Computed values

At the mBEEF level, Pd6TiY (space group Pmm2) shows an average DOS within approximately ±0.2 eV of the Fermi level of 0.373 states/eV per atom. According to r²SCAN, AlFe2B2 MAB phase (+2.4% equibiaxial strain in (001)) has a calculated bandgap of 0.0 eV. In experiments on unstrained AlFe2B2 (Cmmm), the band gap is 0 eV (metallic, no gap). According to r²SCAN, Ti4EuBa3O10 (space group I4/mmm) has an average volume per atom of 14 Å³/atom. According to HSE, FeIr3Pd3 (space group Cm) (remark: not the ground state) has an average DOS within approximately ±0.2 eV of the Fermi level of 0.593 states/eV per atom, a spin polarization ratio near the Fermi energy of -5.52 % and a highest spin moment of any atom of 3.652 μB. At the r²SCAN level, Pd2La2O7 (space group Fd-3m) shows an average volume per atom of 13 Å³/atom. According to DD-r2SCANH, IBr3 (space group P-1) has a calculated bandgap of 2.7 eV. According to rVV10, CH8N4O4Te (space group P-1) has an average volume per atom of 10 Å³/atom. According to GGA-PBEsol, ordered Nb0.75Ta0.25Ru (space group P4/mmm) (remark: without LO-TO splitting) has a top zone-centre optical mode of 221 1/cm. According to GGA-PBEsol, inverse spinel magnesium orthotitanate (space group Imma) (+1.5% equibiaxial strain in (001)) has a m_e* of 1.53 mₑ. At the r²SCAN level, Ga4As3Bi (space group P-43m) shows an average volume per atom of 25 Å³/atom. At the r²SCAN level, Al4B2P5Sb (space group P3m1) (remark: doubtful) shows an average DOS within approximately ±0.4 eV of the Fermi level of 0.105 states/eV per atom. According to optB88-vdW, TlRhNbLi (space group F-43m) has a lowest zone-center optical phonon frequency (negative if imaginary) of 146.1 1/cm. According to r²SCAN, Cs4RbAuO2S (space group P4/mmm) has an average volume per atom of 36 Å³/atom. According to r²SCAN, Ca2MnO3 (space group Immm) (+3.6% uniaxial strain along [010], other dimensions held) has a highest spin moment of any atom of 4.505 μB, a total energy per atom referenced to zero strain of 9.839 meV per atom and a uniaxial stress (+ tensile, − compressive) of 6.666 GPa. At the GW (G0W0@r2SCAN) level, SbSe2 (space group C2/m) (+2% equibiaxial strain in (001)) shows a calculated minimum direct band gap of 1.305 eV. According to GGA-PBEsol, GaPd2 (space group C2/m) has a bulk elastic modulus of 174 GPa. At the GGA-PBEsol level, CoTiSi (space group F-43m) shows an average volume per atom of 14 Å³/atom. At the optB88-vdW level, AuGeSb (space group F-43m) shows a lowest zone-center optical phonon frequency (negative if imaginary) of 89.90 1/cm. According to vdW-DF3-opt2, Rh7Ag (space group Fm-3m) (-2.4% biaxial strain in the (001) plane) has an average DOS within approximately ±0.2 eV of the Fermi level of 1.549 states/eV per atom, a total energy per atom referenced to zero strain of 18.96 meV per atom and an average of the two in-plane principal stresses (tension taken as positive) of -9.159 GPa. According to r2SCAN+D3(BJ), C10H4Cl4N2O2 (space group C2/c) has an average volume per atom of 13 Å³/atom. Measurements on C10H4Cl4N2O2 (C2/c) find a volume of 13.57 Å³/atom (173 K, diffraction). At the BLYP level, LuLi6Se8 (space group Fm-3m) (remark: doubtful: it includes the strain energy of another functional's geometry) shows an E_form of -0.7 eV atom⁻¹. At the HSE level, Rb2O8IBr (space group I-4m2) (at 10 gigapascals) shows a unit-cell parameter a of 5.299 angstrom, a cell parameter along the c axis of 13.21 angstrom, a ρ_calc of 4.528 g cm⁻³, an average nearest-neighbor distance of 1.837 angstrom, a shortest center-to-vertex distance in the Rb coordination polyhedron of 2.622 angstrom and a longest Rb bond length in the first coordination shell of 3.076 angstrom. At the GGA-PBEsol level, ZrAg2MgSe4 (space group I-4) (+2.4% equibiaxial strain in (001)) shows an average volume per atom of 27 Å³/atom. At the PET-MAD-S 1.6+D3(BJ) (machine-learned potential) level, C4F12O5Sb2 (space group C2/c) (at 4 gigapascals) (remark: without LO-TO splitting) shows a top zone-centre optical mode of 1637 1/cm. At the r2SCAN+rVV10 level, AgCuSe6 (space group C2/m) (+1% biaxial strain in the (100) plane) shows an average DOS within approximately ±0.2 eV of the Fermi level of 0.327 states/eV per atom, a total energy per atom referenced to zero strain of 0.697 meV per atom and an average of the two in-plane principal stresses (tension taken as positive) of 0.511 GPa. According to PET-OMat-S (machine-learned potential), Lu5Cu4Al (space group P4/mmm) has a lowest zone-center optical phonon frequency (negative if imaginary) of 39.15 1/cm. At the rVV10 level, SiF4 (space group I-43m) shows a calculated bandgap of 7.4 eV. According to GGA-PBEsol, CdMgLi2N2 (space group R3m) (using the Li2MgZnN2 cell parameters) has a m_e* of 0.18 mₑ. According to GGA-PBEsol, Bi2Zn2Ba (space group I4/mmm) (under uniaxial strain of +0.5% in the [110] direction) has an average DOS within approximately ±0.2 eV of the Fermi level of 0.257 states/eV per atom. At the HSE level, MnIn3Mg2S8 (space group R-3m) (at 0.5 gigapascals) shows a net spin moment of 0.3 μB per atom. At the r2SCAN+rVV10 level, PtCoW2Si2 (space group R-3m) shows an average DOS within approximately ±0.2 eV of the Fermi level of 0.742 states/eV per atom. At the BEEF-vdW level, PtCoRuTa (space group Pmmm) (remark: without LO-TO splitting) shows a top zone-centre optical mode of 219 1/cm.